First-principles data

According to MACE-MPA-0+D3(BJ) (machine-learned potential), Bi4PO4Cl [C2/m] has a bulk modulus B of 57 GPa.
At the hybrid DFT (HSE06) level, a Cd4SSeTe2(11-20) slab [R3m, rhombohedral] (4.4-Å-thick slab) shows a calculated E_g of 2.81 eV.
At the DFT-PBEsol level, Ru5Pt [Pmmn] shows a θ_D^el of 490.8 K.
According to DFT (LDA), GeSi3C3Sn [Pm, monoclinic] has a volume per atom of 13.5 A^3/atom.
According to r²SCAN+D3(BJ), the (11-20) surface of ScInN2 [R-3m] (11.5 Å film) has an ionization potential (IP) of 4.19 eV.
According to HSE06@PBE, a LiSbSe2(0 1 0) slab [Cm, monoclinic] (5.6-Å-thick slab) has an electron affinity of 4.22 eV.
According to DFT-PBE, a MoGeSi(1 1 0) slab [I4mm, tetragonal] (4.6-Å-thick slab) has an electron work function of 4.23 eV.
At the MACE-MPA-0 (machine-learned potential) level, CdSO4 [Cmcm] shows a volume per atom of 12.7 A^3/atom. As measured, CdSO4 (Pmn21) has a volume of 12.12 Å³/atom (diffraction).
At the DFT-PBE level, a CoAg(11-20) slab [P-6m2, hexagonal] (5.3-Å-thick slab) (remark: doubtful: it includes the strain energy of another functional's geometry) shows a surface energy γ of 1.33 J m-2.
According to DFT-PBE, a Na3PSe4(1 0 0) slab [P-421c, tetragonal] (11.0-Å-thick slab) has an electron affinity of 3.92 eV.
At the HSEsol level, an InAl2P2As(11-20) slab [P3m1, trigonal] (4.0-Å-thick slab) shows an ionization potential (IP) of 6.19 eV.
At the DFT-PBE level, the (11-20) surface of MnZn4Se5 [R3m] (6.1 Å film) shows an electron affinity of 4.47 eV.
According to DFT (LDA), a neutral Zn-on-Cd antisite defect in MgCdZnO3 [P21, monoclinic] (24-atom host supercell) has a calculated widest band gap in the vicinity of the Fermi level of 0.888 eV and a calculated energy gap between occupied and unoccupied states of 0.888 eV.
At the PBE+D3(BJ) level, a 2D form of B4N3P [R-3m, rhombohedral] (3L) (remark: doubtful) shows an ionization potential (IP) of 5.76 eV.
At the DFT-PBEsol level, AsPNb2O8 [Pc, monoclinic] shows a direction-averaged hole mass m_h (harmonic mean) of 2.713 mₑ and a mixing energy relative to AsNbO4 and PNbO4 in the Pna21 structure of -6.327 meV atom⁻¹.
According to DFT-PBE, HfSnS4 [P3m1, trigonal] has a calculated widest band gap in the vicinity of the Fermi level of 1.053 eV and a calculated energy gap between occupied and unoccupied states of 1.053 eV.
According to DFT-PBE, a (110) film of NiAl (about 8 Å thick, with Ge for the outermost Al) has a calculated E_g of 0.00 eV.
According to rigid-ion Morse (force field), zinc-blende MgO has a G_Hill of 29.96 GPa, a VRH-averaged elastic modulus E of 83.04 GPa, an elastic stiffness constant C11 of 135.6 GPa, an elastic stiffness constant C12 of 114.2 GPa and an elastic stiffness constant C44 of 57.88 GPa. When MgO (Fm-3m) is measured, the shear modulus is 130.8 GPa. When MgO (cubic, Fm-3m) is measured, the Young's modulus is 300 GPa (polycrystal, 293 K).
At the r²SCAN+rVV10 level, a neutral Ge monovacancy in GeSb2Se4 [R-3m, rhombohedral] (28-atom host supercell) shows a near-Fermi-level density of states (DOS, window half-width ≈ 0.4 eV) of 0.349 states/eV per atom.
At the DFT-PBEsol level, an ordered AlAs0.8Sb0.2(11-20) slab [R3m, rhombohedral] (8.2-Å-thick slab) shows an electron affinity of 4.33 eV.
According to DFT-PBEsol, the (11-20) surface of MgZnO2 [P3m1] (6.6 Å film) (remark: doubtful: it includes the strain energy of another functional's geometry) has a surface energy γ of 1.38 J m-2.
According to DFT (LDA), Al substituting for Si (next to 4 Si) in GeSi2 [P3m1, trigonal] (1 in every 16 substituted) (remark: doubtful) has a cell spin magnetic moment of 0.000 μ_B and a maximum atom-resolved spin moment of 0.000 μ_B.
At the DFT (r2SCAN) level, an ordered MgS0.6Se0.4(0 1 0) slab [Cm, monoclinic] (8.2-Å-thick slab) shows a calculated E_g of 3.63 eV.
At the SCAN level, Sc2GaAlN4 [P4/mmm] shows a calculated minimum direct band gap of 1.201 eV.